Simulation summary

Compound  Space group  System  experiment  Functional  Volume per atom [Å³ per atom]
Ti2WN3  P-3m1  -  -  PBEsol  9
CdZnO2  P-4m2  -1.5% uniaxial strain along [100]  -  PET-MAD-S 1.6 (machine-learned potential)  14
Pr2Cu9Mn3P7  Pm  -  Pr2Cu9Mn3P7 (P-6): volume = 14.78 Å³/atom (173 K, diffraction)  PBE  15
HS  F-43m  -  -  rev-vdW-DF2  11